* strontium zirconium ruthenium oxide (Sr2ZrRuO6) (P4/mmm): MACE-MPA-0 (machine-learned potential) (remark: not the ground state) shear modulus (VRH average) 74.10 GPa, E_Hill 191.9 GPa, second-order elastic constant C11 279.3 GPa, second-order elastic constant C12 92.00 GPa, second-order elastic constant C13 90.90 GPa, second-order elastic constant C33 299.4 GPa
* ZnInAlS4 (I-4): PET-MAD-S 1.6+D3(BJ) (machine-learned potential) shear modulus (VRH average) 25.82 GPa, E_Hill 65.69 GPa, second-order elastic constant C11 67.06 GPa, second-order elastic constant C12 43.17 GPa, second-order elastic constant C13 35.09 GPa, second-order elastic constant C33 72.01 GPa
* yttrium scandium indium nitride (YSc2InN4) (P4/mmm): DFT-PBE shear modulus (VRH average) 120.5 GPa, E_Hill 293.3 GPa, second-order elastic constant C11 314.8 GPa, second-order elastic constant C12 101.7 GPa, second-order elastic constant C13 102.9 GPa, second-order elastic constant C33 310.4 GPa
* intermetallic TiCuAl2 (P4/mmm): MACE-MPA-0 (machine-learned potential) shear modulus (VRH average) 78.08 GPa, E_Hill 194.5 GPa, νH 0.246, polycrystalline longitudinal sound velocity 7.015 km s⁻¹, shear sound speed (polycrystalline) 4.074 km s⁻¹, θD from the mean sound velocity 550.7 K
* intermetallic CuZn (Pm-3m), lattice fixed to that of AuZn: PET-OMAD-S (machine-learned potential) shear modulus (VRH average) 12.53 GPa, E_Hill 34.20 GPa, second-order elastic constant C11 42.81 GPa, second-order elastic constant C12 41.74 GPa, second-order elastic constant C44 39.22 GPa, νH 0.365; vs observed: unstrained CuZn (bcc): Young's modulus 98.067 GPa (polycrystal)
* NaCl-type strontium telluride: DFT-PBEsol shear modulus (VRH average) 21.77 GPa, E_Hill 54.27 GPa, second-order elastic constant C11 86.25 GPa, second-order elastic constant C12 10.37 GPa, second-order elastic constant C44 14.75 GPa
* bcc niobium metal: GFN1-xTB (tight binding) shear modulus (VRH average) 35.32 GPa, E_Hill 94.83 GPa, second-order elastic constant C11 141.5 GPa, second-order elastic constant C12 79.77 GPa, second-order elastic constant C44 38.63 GPa, νH 0.343; vs observed: shear modulus 37.5 GPa (bcc), Young's modulus 104.9 GPa (bcc, polycrystal, 298 K), C11 246 GPa (cubic, single crystal, 298 K), C12 135 GPa (single crystal, 300 K), C44 28.7 GPa (bcc, single crystal, adiabatic), Poisson's ratio 0.4 (polycrystal, 295 K)
* tin arsenide (Sn3As4) (P-43m): r2SCAN+SOC shear modulus (VRH average) 25.23 GPa, E_Hill 63.24 GPa, second-order elastic constant C11 65.56 GPa, second-order elastic constant C12 31.29 GPa, second-order elastic constant C44 32.70 GPa
* Al3AsSb2 (I-4m2): PET-OMAD-S (machine-learned potential) shear modulus (VRH average) 29.95 GPa, E_Hill 75.92 GPa, second-order elastic constant C11 99.90 GPa, second-order elastic constant C12 22.76 GPa, second-order elastic constant C13 40.89 GPa, second-order elastic constant C33 80.44 GPa
* CuFeRh2F12 (P-1): PET-OMat-S (machine-learned potential) shear modulus (VRH average) 28.28 GPa, E_Hill 67.31 GPa
* α-germanium: GFN1-xTB (tight binding) shear modulus (VRH average) 33.22 GPa, E_Hill 85.95 GPa, second-order elastic constant C11 104.3 GPa, second-order elastic constant C12 51.94 GPa, second-order elastic constant C44 38.95 GPa, νH 0.294; vs observed: shear modulus 55 GPa (polycrystal, 298 K), Young's modulus 132 GPa, C11 128.35 GPa (single crystal, 298 K), C12 48 GPa (single crystal, 300 K), C44 67.1 GPa (diamond structure), Poisson's ratio 0.28
* titanium arsenide (Fm-3m), lattice fixed to that of ZrAs: PET-MAD-S 1.6 (machine-learned potential) shear modulus (VRH average) 49.93 GPa, E_Hill 116.2 GPa, second-order elastic constant C11 129.6 GPa, second-order elastic constant C12 21.52 GPa, second-order elastic constant C44 47.37 GPa